Calculated properties

We ran r2SCAN+D3(BJ) on Nb_W in ordered TaW0.5Mo0.5S4 (space group P-6m2) (1 of 4 replaced) and found that its a is 3.259 angstrom, its c is 24.52 angstrom, its ⟨dNN⟩ (dopant site, 6-fold coordination) is 2.455 angstrom and its relative change in volume per atom is 0.627 %.

When chalcopyrite SnZnSb2 is calculated with DFT-LDA, the elastic constant C44 is 34.03 GPa, the Poisson's ratio (Hill) is 0.274, the polycrystalline longitudinal elastic wave velocity vl is 3.826 km s⁻¹, the transverse wave speed cT in a polycrystalline solid is 2.135 km s⁻¹ and the ΘD (elastic) is 227.6 K. Experiment gives it a longitudinal speed of sound of 4.028 km/s (polycrystal, 295 K, ultrasonic pulse echo), a transverse speed of sound of 2.3 km/s (corrected for porosity, at room temperature, by ultrasonic pulse echo, on a sintered polycrystal of 85% density) and a Debye temperature of 243 K (polycrystal, from elastic constants, from pulse-echo speeds of sound extrapolated to zero porosity).

We ran r2SCAN meta-GGA on PoGa2Se4 (space group I4/m) and found that its ΔHf is -0.55 eV atom⁻¹.

We ran vdW-DF3-opt1 on the (010) surface of Ag2HgSiS3Te (space group Cm) (7.9 Å film) and found that its calculated minimum direct band gap is 1.427 eV.

When ordered MnP0.25Sb0.625As0.125 (space group Cm) is calculated with MACE-MPA-0 (machine-learned potential) (remark: doubtful), the ΔHf is -0.15 eV atom⁻¹.

When the (101) surface of AgCu2 (space group I4/mmm) (10.6 Å film) is calculated with rev-vdW-DF2 (remark: doubtful: it includes the strain energy of another functional's geometry), the E_surf is 1.46 J/m2.

We ran HSE06 hybrid DFT on the (11-20) SrSbAsO6 surface (space group P312) (10.2 Å thick film) and found that its average nearest-neighbor distance is 1.893 angstrom, its film thickness t from the outermost nuclear positions is 9.754 angstrom and its minimum interatomic distance is 1.645 angstrom.

When RuV5 (space group Cmmm) is calculated with AM05, the density of states within about 0.4 eV of the Fermi energy is 1.049 states/eV per atom.

We ran HISS+SOC on ZrLu2O5 (space group Cmcm) and found that its calculated band gap is 6.51 eV.

We ran DFT (PBEsol) on V_P⁰ (site 3 of 5) in Mo8P5 (space group Pm) (26-atom simulation cell, Mo-rich chemical potentials) and found that its formation enthalpy is 1.77 eV.

When Sr_Ca in Al4Pd3Ca2Ge (space group P-4m2) (1 of 8 replaced) is calculated with r2SCAN+rVV10+SOC (remark: doubtful: it includes the strain energy of another functional's geometry), the substitution energy is 0.10 eV.

When Sb_S (site 2 of 10) in InZn3AgS5 (space group P1) (1 of 20 replaced) is calculated with HSE06 hybrid DFT, the a is 6.524 angstrom, the length of lattice vector b is 6.808 angstrom, the c is 10.55 angstrom, the ⟨dNN⟩ (dopant site, 4-fold coordination) is 2.616 angstrom and the relative change in volume per atom is 1.912 %.

We ran HSE06 hybrid DFT on Co_Si in AlZnBaSi2 (space group I-4m2) (10% Co substitution) and found that its density of states within about 0.4 eV of the Fermi energy is 0.244 states/eV per atom.

When Pt_Se⁰ (site 3 of 4) in a sheet of PtHf2Se4Te2 (27 atoms per supercell, pure elements as reference) is calculated with r2SCAN meta-GGA, the formation enthalpy is 1.70 eV.

We ran BEEF-vdW on the (11-20) Al3AgNi surface (space group R3m) (7.1 Å thick film) (remark: doubtful) and found that its density of states within about 0.2 eV of the Fermi energy is 0.495 states/eV per atom.

We ran DFT (PBEsol) on the (11-20) MoV2CrN4 surface (space group P3m1) (5.5 Å thick film) and found that its magnetization M is 0.15 Bohr magnetons per atom.

We ran r2SCAN meta-GGA on the (010) VK2Cl3F surface (space group Immm) (9.8 Å thick film) (remark: not the ground state) and found that its electron affinity (EA) is 2.00 eV.

When H2Cu3O2F4 (space group P2_1/c) is calculated with HSE06 hybrid DFT (remark: not the ground state), the calculated maximum gap around the Fermi energy is 4.197 eV, the calculated electronic gap between occupied and empty levels is 4.197 eV and the maximum atom-resolved spin moment is 0.798 Bohr magnetons.

We ran vdW-DF-C09 on V_Se⁰ in ordered CrS1.5Se0.5 (space group P3m1) (24 atoms per supercell, pure elements as reference) (remark: doubtful: it includes the strain energy of another functional's geometry) and found that its formation enthalpy is 2.27 eV.

When Au2Y7Te2 (space group Imm2) is calculated with TM, the density of states within about 0.4 eV of the Fermi energy is 0.945 states/eV per atom.

We ran DFT-LDA on a 2D form of ordered In0.5Ga0.5Se0.5Te0.5 (space group P6_3mc) (number of layers: 1) (remark: doubtful) and found that its electron affinity (EA) is 4.55 eV.

When Mo4Te5S3 (space group Cm) is calculated with vdW-DF-cx (remark: doubtful: it includes the strain energy of another functional's geometry), the energy relative to the composition-weighted average of MoS2 and MoTe2 in their R3m forms is 27.19 meV/atom.

When the (100) Bi2RbBr7 surface (space group P-1) (14.7 Å thick film) is calculated with r2SCAN meta-GGA, the VBM depth below vacuum is 6.83 eV.

When a neutral Nb vacancy in NbMoO4 (space group I-4m2) (30-atom cell) is calculated with WC, the density of states within about 0.4 eV of the Fermi energy is 0.398 states/eV per atom.

When the (101) Sn3AlCa4 surface (space group I4/mcm) (10.6 Å thick film) is calculated with HSE06 hybrid DFT, the electron affinity (EA) is 3.06 eV.

We ran DFT-LDA on CaTl3 (space group Pm-3m) and found that its density of states within about 0.2 eV of the Fermi energy is 0.578 states/eV per atom and its mean Fermi velocity ⟨vF⟩ is 8.605 10⁵ m/s.

We ran PBEsol+DMFT on A15 V3Pd (space group Pm-3n) and found that its largest long-lived d-shell local moment in the paramagnetic state is 0.388 Bohr magnetons, its largest instantaneous d-shell magnetic moment is 1.950 Bohr magnetons and its QP mass enhancement is 1.406.

We ran HSE06 hybrid DFT on Au_Cd (site 2 of 2) in HgCd5Se6 (space group P31m) (1 of 15 replaced) and found that its calculated maximum gap around the Fermi energy is 0.765 eV, its calculated electronic gap between occupied and empty levels is 0.000 eV and its maximum atom-resolved spin moment is 0.194 Bohr magnetons.

When the (110) AlFe2 surface (space group I4_1/amd) (7.6 Å thick film) is calculated with r2SCAN+rVV10, the magnetization M is 1.72 Bohr magnetons per atom.

We ran r2SCAN meta-GGA on HfZr7Au8In4 (space group Amm2) and found that its bulk modulus K is 137 GPa.

We ran HSE06 hybrid DFT on V_Cu⁰ in CuPt5 (space group P4/mmm) (24-atom supercell) and found that its density of states within about 0.4 eV of the Fermi energy is 1.006 states/eV per atom.

When Fe substituting for Ir in Sr2CaIr (space group Pnma) (1 in 8) is calculated with r2SCAN meta-GGA, the a is 7.927 angstrom, the length of lattice vector b is 9.921 angstrom, the c is 6.950 angstrom, the ⟨dNN⟩ (dopant site, 8-fold coordination) is 3.281 angstrom and the relative change in volume per atom is 1.584 %.